Crystal  Symmetry  Case  Functional  Remark  Result  experimental value
AuSn2Sb  R-3m  (11-20) surface, 8.4 Å film  LDA  -  computed bandgap energy 0.00 eV  -
TlLa2NaSe2S2  P2/m  -  HSE06  -  conduction-band effective mass 0.70 m0  -
PtRh2  I4/mmm  -  r2SCAN  -  lattice parameter along the a axis 2.715 Å; lattice parameter c 11.59 Å  -
(100) AlGaBAs3 surface  Imm2  3.8 Å thick film  HSE06  -  electron affinity (EA) 3.51 eV  -
Ga8Te3Se5  Cm  2D slab, 2 layers thick  HSE06+D3  -  computed smallest valence-to-conduction band gap at the same k-point 2.024 eV  -
Ta10Ge7  P-31m  -  r2SCAN  -  lattice parameter along the a axis 7.754 Å; lattice parameter c 5.384 Å; crystallographic density Dx 13.73 g/cc; average nearest-neighbor distance 2.618 Å; minimum interatomic distance 2.520 Å  -
kotulskite (palladium monotelluride)  -  (11-20) surface plane, 10.4 Å thick film  r²SCAN+rVV10  -  work function φ 4.77 eV  -
(100) dimolybdenum nitride surface  Pmmn  4.3 Å thick film  r2SCAN  -  surface energy per unit area 2.83 J/m2  -
(010) TiWNb2O8 surface  Cmmm  10.3 Å thick film  HSE06  -  work function φ 4.00 eV  -
ZnCu2Zr  Fm-3m  -  PBEsol  -  V/N 14.4 Å^3/atom  volume = 14.75 Å³/atom (diffraction)
Mg3Y3AuAgCu  P3  neutral B interstitial, 27-atom cell, from the pure elements  HSE06  doubtful: it includes the strain energy of another functional's geometry  ΔEf 1.06 eV  -
InAl5Rh2Y6Ge4  Amm2  -  HSE06  doubtful: it includes the strain energy of another functional's geometry  formation energy per atom -1.00 eV per atom  -
Sr2Ta2O7  C2/m  (110) surface, 11.2 Å film  r2SCAN  -  computed smallest valence-to-conduction band gap at the same k-point 4.553 eV  bulk Sr2Ta2O7 (Cmcm): band gap = 4.6 eV (powder)
AlGa6P4As3  Imm2  tin dopant on a gallium site (site 6 of 6), 1-in-12 replacement  r2SCAN  doubtful  lattice parameter c 39.06 Å  -
Zr2Ta3Ir  P63/mmc  (10-10) surface, 9.5 Å film  TASK  -  mean density of states in a window of roughly ±0.2 eV centred on EF 0.953 states/eV per atom  -
(001) AlBa2LiS4 surface  P2_1/m  15.6 Å thick film  HSE06  -  computed smallest valence-to-conduction band gap at the same k-point 3.506 eV  -
(110) ruthenium monoboride surface  I4_1md  7.0 Å thick film  PBEsol  -  surface energy per unit area 3.07 J/m2  -
Fe3Ge  Pm-3m  As substituting for Ge, 1 in 8  r2SCAN  doubtful  net spin magnetisation per cell 63.12 μ_B  -
KSnSb  P63mc  neutral Sb interstitial, 24-atom cell  r²SCAN+rVV10  doubtful: the moment doesn't fit the electron count, so bands are partly filled on this k-mesh  net spin magnetisation per cell 0.518 μ_B; maximum site-projected spin moment 0.100 μ_B  -
In4PAs2Sb  P1  neutral interstitial copper atom, pure-element reservoirs, 32-atom supercell  LDA  doubtful: it includes the strain energy of another functional's geometry  ΔEf 1.29 eV  -
CoTi2  -  slab cut parallel to the (001) plane, slab thickness ca. 10 Å, Miller indices {100} in the underlying cubic lattice, Nb substitution at the outermost Ti positions  MS-PBEl  -  mean density of states in a window of roughly ±0.2 eV centred on EF 1.077 states/eV per atom; spin polarisation near the Fermi level 21.88 %; maximum site-projected spin moment 1.387 μ_B  -
Al9WNbTa  Fmm2  neutral tantalum antisite on the aluminum site (next to 8 Al, 1 Nb, 1 Ta and 2 W), pure-element reservoirs, 36-atom supercell  PBEsol  -  ΔEf 0.70 eV  -
Fe4VS4  I4/m  -  r2SCAN  -  mean density of states in a window of roughly ±0.4 eV centred on EF 0.709 states/eV per atom; spin polarisation near the Fermi level -14.04 %; maximum site-projected spin moment 2.442 μ_B  -
(001) AlAu2Pd2 surface  I4/mmm  9.0 Å thick film  r2SCAN  -  mean density of states in a window of roughly ±0.2 eV centred on EF 0.278 states/eV per atom  -
Ge3SeTe2  P3m1  -  PET-MAD-S 1.6 (machine-learned potential)  -  formation energy per atom -0.07 eV per atom  -
(110) AlMo2Ti surface  F-43m  11.0 Å thick film  r²SCAN-L  -  work function φ 4.44 eV  -
Al3Fe2Si  Fd-3m  thallium dopant on an aluminum site, 1-in-12 replacement  PET-OMat-S (machine-learned potential)  -  ΔE_sub 2.32 eV  -
InHgTlCl6  P312  neutral interstitial lithium atom, 27-atom supercell  r2SCAN  -  maximum host-atom displacement Δr_max 0.319 Å  -
PdCeSb2  P4/nmm  neutral palladium antisite on the antimony site (8-fold site), 32-atom supercell  r2SCAN  doubtful: the average over energy may be far from the value at the Fermi level itself, and can even change the other way  mean density of states in a window of roughly ±0.4 eV centred on EF 1.633 states/eV per atom  -
SrIrCuZn  R3m  (11-20) surface, 8.6 Å film  r2SCAN  -  surface energy per unit area 1.14 J/m2  -
(100) Sn6Cu2Au3Co surface  C2/m  6.5 Å thick film  r²SCAN+rVV10  -  surface energy per unit area 1.11 J/m2  -
(010) Pt2KCsO4 surface  Amm2  10.2 Å thick film  r2SCAN  -  surface energy per unit area 0.15 J/m2  -